DFT results

BiNiIO6 in P312 by r2SCAN+U => calculated min. direct gap 1.98 eV
Ni5B3(102) in #140, ISPIN = 1 by r2SCAN => specific surface energy 2.2 J m⁻²
Zr2AlN in #63 by r2SCAN => D_calc 5.84 g/cm³, ΔE vs. competing phases 53 meV atom⁻¹, cohesive energy of the solid 6.15 eV atom⁻¹, DOS at the Fermi level 0.37 per eV per atom
Ra2ZrS4 in #139 by Boltzmann equation in r2SCAN+rVV10 => ratio of coherence conductivity κc to total lattice thermal conductivity κL at 300 K (BTE with the r2SCAN functional) 10.45 %, r2SCAN Boltzmann-transport lattice thermal conductivity anisotropy (highest/lowest direction) at 300 K 1.55, lattice thermal conductivity along the least conductive direction at 300 K (BTE, r2SCAN) 1.50 W/(m·K), mean ratio of phonon line width to phonon frequency at 300 K (DFT-BTE, r2SCAN) 5.06 %, r²SCAN+rVV10 κl,avg at T = 300 K 2.05 W/(m·K)
NbSe2Br2 in #2 by r2SCAN+rVV10 => magnetic moment per atom 0.0 μB/atom
Tl3AsSe3 in R3m by r2SCAN+rVV10 => V/N 29 Å³/atom [expt.: volume = 28.50 Å³/atom (diffraction)]
UFe2Si2 in #139 by r2SCAN => V/N 16 Å³/atom
SrAgBi in #194 by Meep, on r2SCAN => WGP extinction ratio at 248 nm 21.7 dB, 248 nm transmittance as a wire-grid polarizer 44 %
Cu2Ga2TeSe3 in #5 by Boltzmann equation in r2SCAN+rVV10 => ratio of coherence conductivity κc to total lattice thermal conductivity κL at 300 K (BTE with the r2SCAN functional) 1.00 %, r2SCAN Boltzmann-transport lattice thermal conductivity anisotropy (highest/lowest direction) at 300 K 1.16, lattice thermal conductivity along the least conductive direction at 300 K (BTE, r2SCAN) 7.06 W/(m·K), mean ratio of phonon line width to phonon frequency at 300 K (DFT-BTE, r2SCAN) 1.70 %, BTE-calculated mean phonon thermal conductivity κph at 300 K using the r²SCAN functional 7.74 W/(m·K)
Nb13Pd3 in R-3m, (01-12) surface by r2SCAN => specific surface energy 2.2 J m⁻²
laitakarite (Bi4Se3) by HSE06 with spin-orbit coupling => HSE06+SOC band gap 0.00 eV, topological energy gap from the HSE06 hybrid functional 0.00 eV
chalcopyrite BeGeN2 by r2SCAN => magnetic moment per atom 0.0 μB/atom
TiW7(01-18) in #166 by r2SCAN+rVV10 => E_vac − EF 4.9 eV
Mg2Ni2Sn in #71 by r2SCAN+rVV10 => transport spin polarization (negative if minority spins dominate) 0.00 %, rms Fermi velocity 6.27 10⁵ m/s, lowest plasma frequency ωp along any direction 4.00 eV, electron mean free path–resistivity product λρ_0 12.6 10⁻¹⁶ Ω m², resistivity–mean free path product along the most favorable axis 8.0 10⁻¹⁶ Ω m², highest ρλ among the transport axes 20.4 10⁻¹⁶ Ω m²
AgCu2SbSe4 in #121 by r2SCAN => D_calc 5.78 g/cm³, ΔE vs. competing phases 15 meV atom⁻¹, cohesive energy of the solid 3.12 eV atom⁻¹
ScVP in #62 by r2SCAN => heat of formation -1.2 eV atom⁻¹